First-principles data

Crystal  Symmetry  Case  Method  Remark  Result  lab value
CaF2-type cobalt disilicide  -  -  GFN1-xTB (tight binding)  -  bulk elastic modulus 174 GPa  CoSi2 (Fm-3m): bulk modulus = 158 GPa (298 K, 660 A film on Si(100), from fitted C11 and C12, Brillouin scattering)
Co₂Cu₃  R-3m  +1% equibiaxial strain in (0001), other strain components zero  MEAM (force field)  -  strain energy per atom 2.928 meV per atom; mean in-plane stress σ∥ (positive = tensile) 3.924 GPa  -
TiO₂ (titanium(IV) oxide)  P4₂/nmc  -  DFT (r2SCAN)  -  V/N 10 Å³ per atom  TiO2 (P42/mnm): volume = 10.39 Å³/atom (300 K, diffraction)
NaCu₇O₄  C2/m  -  DFT-PBE  -  distance from copper to the closest atom in its first coordination shell 1.830 Å; d_max from Cu to its first coordination shell 1.885 Å  -
Sc₂YAlN₄  Pmmm  at 5 gigapascals  rSCAN  -  computed min. direct gap 0.664 eV  -
SiC  P3m1  -  DFT-PBE  -  total-energy difference E − E_P63mc 0.97 meV per atom  -
Ruddlesden-Popper barium orthoplumbate  I4/mmm  at 20 gigapascals  vdW-DF-C09  -  lowest Γ-point phonon frequency excluding acoustic modes (imaginary reported as negative) 99.43 cm⁻¹  -
HfWN₂  P-6m2  -  r²SCAN+rVV10  doubtful: it includes the strain energy of another functional's geometry  formation energy from the elements -1.1 eV atom⁻¹  -